Calculations on a sheet of HfTe5 (in-plane strain: -1.5%, biaxial) with DFT (PBE) (remark: doubtful) yield an elastic strain energy of 5.320 meV/atom.

With optB88-vdW, we obtain for ZrSSe (P-3m1) a C33 of 38.70 GPa and a C44 of 9.35 GPa.

Measurements on CoSi2 (Fm-3m) at ambient pressure find a volume of 12.87 Å³/atom (diffraction). Calculations on CaF2-type CoSi2 (P = 4.5 GPa) with GFN1-xTB (tight binding) yield a volume of 13 Å3/atom.

Calculations on ScInGa2O6 (R3, no. 146) (+2% strain applied along the [1-100] axis) with SevenNet-0 (machine-learned potential) yield an elastic strain energy of 2.551 meV/atom and a uniaxial stress (tension positive) of 3.595 GPa.

Experimentally, unstrained YIr2 (Fd-3m) has a volume of 17.58 Å³/atom (diffraction). With DFT (PBEsol), we obtain for C15 YIr2 (Fd-3m, no. 227) (biaxial ε_∥ = +1%, (001) plane) a volume of 18 Å3/atom.

Calculations on ordered Mg0.5Zn0.5Se (P3m1, no. 156) (biaxial ε_∥ = +0.8%, (0001) plane) with DFT (PBEsol) yield a strain along the (0001) plane normal of -0.624 %.

With rVV10, we obtain for Ge2In2O5 (P-3m1, no. 164) a CBM effective mass of 0.16 m_0.

Calculations on LiAlPI (P63mc) with PET-MAD-S 1.6 (machine-learned potential) yield a formation energy from the elements of -0.2 eV per atom.

With DFT (PBEsol), we obtain for LiLaMgAs2 (Pmmm) (at 5 GPa) a volume of 19 Å3/atom.

With DFT-LDA, we obtain for NbFeSb (F-43m, no. 216) a lowest Γ-point phonon frequency excluding acoustic modes (imaginary reported as negative) of 215.2 cm-1.

Calculations on YScN2 (P4/mmm, no. 123) with PET-MAD-S 1.6 (machine-learned potential) yield a lowest Γ-point phonon frequency excluding acoustic modes (imaginary reported as negative) of 36.83 cm-1.

Calculations on ordered Mg0.125Zn0.875O (Pm, no. 6) (-1.5% strain applied along the [001] axis) with DFT (PBEsol) yield a calculated minimum direct energy gap of 0.876 eV.

With r²SCAN+D3(BJ), we obtain for TiSnSe4 (P2/m) (-3% biaxial strain in the (100) plane) a longest Sn–X distance (X = first-shell neighbor) of 2.694 Å and a strain along the (100) plane normal of 3.660 %.

With PBE+D3(BJ), we obtain for ordered AlTe0.5Se0.5 (R3m, no. 160) a hole eff. mass (directional harmonic avg.) of 0.346 m_0, a VRH shear modulus G of 17.76 GPa, a Young's modulus E in the Hill approximation of 43.99 GPa, a C11 of 81.39 GPa and a C12 of 20.88 GPa.

With r2SCAN meta-GGA, we obtain for NaFe2O3 (P-3m1) (+1.5% uniaxial strain along [1-100]) (remark: not the ground state) a largest atomic spin magnetic moment of 3.925 μB.

When SrTiO3 (Pm-3m) is measured, the shear modulus is 116.8 GPa, the Young's modulus is 267 GPa, the C11 is 315.6 GPa (cubic, single crystal, 298 K), the C12 is 102.7 GPa (single crystal, 300 K) and the C44 is 127 GPa (cubic). Calculations on cubic SrTiO3 (Pm-3m, no. 221) with DFT-LDA yield a VRH shear modulus G of 124.7 GPa, a Young's modulus E in the Hill approximation of 310.0 GPa, a C11 of 381.9 GPa, a C12 of 111.0 GPa and a C44 of 118.0 GPa.